DFT results

| crystal | symmetry | case | theory | result | experiment |
|---|---|---|---|---|---|
| VTiF6 | No. 14 | - | r2SCAN+U fit to orders, mean field | mean-field Curie temperature by the fit to orders 60 K | - |
| pyrochlore V2Lu2O7 | - | transition: Curie | r2SCAN+U fit to orders | mean-field Curie temperature by the fit to orders 86 K; Curie-Weiss temperature by the fit to orders 86 K; magnon bandwidth by the fit to orders 59 meV; spin-wave stiffness by the fit to orders 103 meV Å² | Curie-Weiss temperature = 97.4 K (from the high-temperature magnetic susceptibility, on a powder) |
| KFeCl4 | I-4 | transition: Curie | r2SCAN+U fit to orders, mean field | mean-field Curie temperature by the fit to orders 2 K | - |
| FeMnLaSrO6 | No. 146 | transition: Curie | r2SCAN+U fit to orders | mean-field Curie temperature by the fit to orders 314 K; Curie-Weiss temperature by the fit to orders 246 K; magnon bandwidth by the fit to orders 115 meV | - |
| CrPdKF6 | No. 129 | - | r2SCAN+U fit to orders, mean field | mean-field Curie temperature by the fit to orders 150 K | - |
| VMnO4 | No. 109 | transition: Curie | r2SCAN+U fit to orders, mean field | mean-field Curie temperature by the fit to orders 330 K | - |
| Rb2CrBr2Cl2 | Cmce | - | r2SCAN+rVV10 fit to orders, mean field | mean-field Curie temperature by the fit to orders 474 K | - |
| WVMg2O6 | No. 1 | - | r2SCAN+U fit to orders, mean field | mean-field Curie temperature by the fit to orders 101 K | - |
| Mn2NiRaO6 | No. 8 | transition: Curie | r2SCAN+U fit to orders | mean-field Curie temperature by the fit to orders 100 K; magnon bandwidth by the fit to orders 28 meV | - |
| Cs3Co3FeO8 | P-4 | transition: Curie | r2SCAN+U fit to orders, mean field | mean-field Curie temperature by the fit to orders 1648 K | - |
| Ca2MnCl6 | C2/m | transition: Curie | r2SCAN+U fit to orders, mean field | mean-field Curie temperature by the fit to orders 13 K | - |
| Mn3Co2F10 | No. 12 | transition: Curie | r2SCAN+U fit to orders, mean field | mean-field Curie temperature by the fit to orders 75 K | - |
| MoCrO4 | No. 65 | - | r2SCAN+U fit to orders, mean field | mean-field Curie temperature by the fit to orders 273 K | - |
| MnBr2 | No. 2 | transition: Curie | r2SCAN+U+rVV10 fit to orders, mean field | mean-field Curie temperature by the fit to orders 81 K | - |
| La2NiMnO6 | P21/c | - | r2SCAN+U fit to orders, mean field | mean-field Curie temperature by the fit to orders 383 K | - |
| LuMgV2O6 | P21 | - | r2SCAN+U fit to orders, mean field | mean-field Curie temperature by the fit to orders 201 K | - |
| Fe2MnO4 | No. 74 | transition: Curie | r2SCAN+U fit to orders | mean-field Curie temperature by the fit to orders 1086 K | - |
| Mn3CrO6 | Ia-3 | transition: Curie | r2SCAN+U fit to orders | mean-field Curie temperature by the fit to orders 207 K; Curie-Weiss temperature by the fit to orders 167 K; magnon bandwidth by the fit to orders 70 meV; spin-wave stiffness by the fit to orders 17 meV Å² | - |
| VOF | No. 29 | - | r2SCAN+U fit to orders, mean field | mean-field Curie temperature by the fit to orders 345 K | - |
| VOBr2 | No. 44 | - | r2SCAN+U+rVV10 fit to orders, mean field | mean-field Curie temperature by the fit to orders 30 K | - |